Within r²SCAN, Bi2 Ti8 V1 (C2/m) is found to have a theoretical band gap of 0.00 eV.
F5 Sr1 Ti1 (P2₁/c) was studied in r2SCAN+U shifted to the HSE06 gap, where its onset of direct absorption at 1 per μm equals 5.24 eV, its theoretical onset above band gap equals 1.93 eV, its onset of direct absorption at 10 per μm equals 8.15 eV, its direct absorption at 589 nm equals 0.00 per μm and its efficiency of an ideal solar cell 0.5 μm thick by direct absorption equals 0.2 %.
Within r2SCAN+rVV10, PtGeS4 (P2/m) is found to have a volume of 19.5 Å³/atom.
Within r²SCAN, Co1 Fe1 Ge2 Zr1 (I4̄m2) is found to have an elastic constant (C11) of 220 GPa, an elastic constant (C12) of 111 GPa, an elastic constant (C13) of 107 GPa, an elastic constant (C33) of 230 GPa, an elastic constant (C44) of 43.0 GPa and an elastic constant (C66) of 84.4 GPa.
Within r²SCAN, Ni2 Sn2 Th1 (P4/nmm) is found to have a states at Fermi level with spin-orbit coupling of 0.45 per eV per atom.
Sr4Bi6Se13 (P21/m) was studied in r²SCAN, where its r2SCAN gap without the coupling equals 0.69 eV.
Al1 Fe6 Ge1 (P4/mmm) was studied in r²SCAN, where its log moment slope with log volume equals 0.73 and its hydrostatic bulk modulus equals 155 GPa.
Within r²SCAN, Mo1 N4 Sr2 Zn1 (Pmmn) is found to have a nearest neighbours (Mo–N) of 1.84 Å, a nearest neighbours (Zn–N) of 2.04 Å and a nearest neighbours (Sr–N) of 2.51 Å.
Within r²SCAN, Co2 Ru1 Sc4 Sn1 (R3̄m) is found to have a formation energy of -0.49 eV/atom.
ilmenite-type magnesium metagermanate (R3̄) was studied in GW (G0W0@r2SCAN), where its theoretical least direct gap equals 7.14 eV, its quasiparticle weight at valence top equals 0.80, its quasiparticle weight at conduction bottom equals 0.85, its theoretical band gap with spin-orbit coupling equals 7.01 eV and its theoretical least direct gap with spin-orbit coupling equals 7.13 eV. In the lab, MgGeO3 (Pbca) shows an optical gap of 5.68 eV (polycrystal, 295 K, diffuse reflectance).
Ge2 Pd1 Sn1 Sr1 (I4mm) was studied in r²SCAN, where its unscreened plasma energy of free electrons equals 5.49 eV, its least unscreened plasma energy over polarisations equals 4.35 eV, its lowest plasmon equals 13.60 eV, its plasmonic quality −ε1/ε2 at 633 nm equals 0.11, its sunlight absorbed by an opaque piece equals 40 % and its daylight through a 10 nm film equals 30 %.
Pd12 W1 (Im3̄) was studied in r²SCAN, where its interband ε2 (0.5 eV) equals 131, its interband ε2 (0.75 eV) equals 63, its interband ε2 (1 eV) equals 40, its interband ε2 (1.25 eV) equals 31, its interband ε2 (1.5 eV) equals 27 and its interband ε2 (2 eV) equals 27.
Within r2SCAN+rVV10, C₁₅H₁₄Br₂N₂O₃ (P1̄) is found to have an electrons per atom (filled shells, C 2p) of 2.7, a band centre from the valence band top (filled shells, C 2p) of -5.15 eV, an electrons per atom (filled shells, H 1s) of 0.6, a band centre from the valence band top (filled shells, H 1s) of -6.06 eV, an electrons per atom (filled shells, O 2p) of 4.6 and a band centre from the valence band top (filled shells, O 2p) of -4.12 eV.
Rb3Tl3CrCl8 (C2/m) was studied in HSE, where its theoretical least direct gap equals 3.19 eV and its theoretical band gap with spin-orbit coupling equals 3.14 eV.
Ba2SnVO6 (I4/mmm) was studied in r2SCAN+U, where its electron effective mass equals 4.00 m_e.
Within HSE, Co1 F11 Na1 Zr2 (C2/m) is found to have a theoretical band gap of 5.16 eV.
KVO₂(SO₄)·H₂O (P2₁2₁2₁) was studied in r²SCAN, where its bulk over shear modulus equals 1.71, its longitudinal sound speed equals 4.57 km/s, its transverse sound speed equals 2.62 km/s, its mean sound speed equals 2.91 km/s, its Debye temperature equals 379 K and its minimum lattice thermal conductivity equals 1.0 W/(m K).
Co1 K1 Lu1 O3 (Cmcm) was studied in r2SCAN+U, where its field gradient Vzz (K) equals 2.17 ×10²¹ V/m², its field gradient's asymmetry (K) equals 0.41, its quadrupole coupling size (K) equals 3.16 MHz, its highest NQR line (K) equals 1.62 MHz, its field gradient Vzz (Lu) equals -18.4 ×10²¹ V/m² and its field gradient's asymmetry (Lu) equals 0.86.
Fe4 Nb1 V1 (F4̄3m) was studied in r²SCAN, where its states at the Fermi level equals 0.97 per eV per atom.
Within r²SCAN, La2Pd6Cu (C2/m) is found to have an interband ε2 (0.5 eV) of 39, an interband ε2 (0.75 eV) of 35, an interband ε2 (1 eV) of 31, an interband ε2 (1.25 eV) of 22, an interband ε2 (1.5 eV) of 21 and an interband ε2 (2 eV) of 20.
Within r2SCAN+U+rVV10, Cl1 F3 Ni1 (P1) is found to have an electron effective mass of 17.00 m_e.
Within r2SCAN+U+rVV10, Ba1 Cr1 F8 Sn2 (P1̄) is found to have a gap slope with pressure of -94.1 meV/GPa, a theoretical gap slope with log volume of 3.71 eV, a theoretical least direct gap slope with log volume of 3.57 eV, a log moment slope with log volume of -0.01 and a hydrostatic bulk modulus of 39.5 GPa.
Within r2SCAN+rVV10, Ba1 Bi2 Sn4 (C2/m) is found to have a quadrupole coupling size (Bi) of 532 MHz and a highest NQR line (Bi) of 81.5 MHz.
Mn1 Ru3 Ta2 (P4/mmm) was studied in r²SCAN, where its elastic constant (C11) equals 361 GPa, its elastic constant (C12) equals 195 GPa, its elastic constant (C13) equals 121 GPa, its elastic constant (C33) equals 340 GPa, its elastic constant (C44) equals 101 GPa and its elastic constant (C66) equals 123 GPa.
Ir1 Ni1 W2 (Pmmm) was studied in r²SCAN, where its mean interband ε2 from 800 to 2500 nm equals 49.
Within r²SCAN, Al3 Co1 Sc6 (P2₁/m) is found to have a formation energy of -0.35 eV/atom.
Within r²SCAN, Ba2 Mg6 Sn3 (P6̄2m) is found to have an electrons per atom (filled shells, Ba 5p) of 6.0, a band centre from the Fermi level (filled shells, Ba 5p) of -13.93 eV, an electrons per atom (filled shells, Sn 5s) of 1.7, a band centre from the Fermi level (filled shells, Sn 5s) of -7.27 eV, an electrons per atom (filled shells, Sn 5p) of 4.3 and a band centre from the Fermi level (filled shells, Sn 5p) of -1.85 eV.
Ba1 Cu1 In4 (Pmma) was studied in r²SCAN, where its nearest neighbours (Cu–In) equals 2.60 Å and its nearest neighbours (Ba–Cu) equals 3.57 Å.
Within r²SCAN, Ca2Au4AlSi3 (P-4m2) is found to have a volume of 19.0 Å³/atom.
Ag1 Cl6 Mg1 Ni1 (C2/c) was studied in HSE, where its theoretical least direct gap equals 0.64 eV.
As4 Fe3 Pd1 (Pm) was studied in r²SCAN, where its states at the Fermi level equals 0.30 per eV per atom.
Within r²SCAN, K4(H2P2O7)2·H2O (C2/c) is found to have an electron density of states mass of 0.54 m_e, an effective density of conduction states at 300 K of 9.9e+18 per cm³, a distance to the next conduction band of 0.91 eV, a hole mass of 12 m_e, a hole density of states mass of 10 m_e and an effective density of valence states at 300 K of 8.4e+20 per cm³.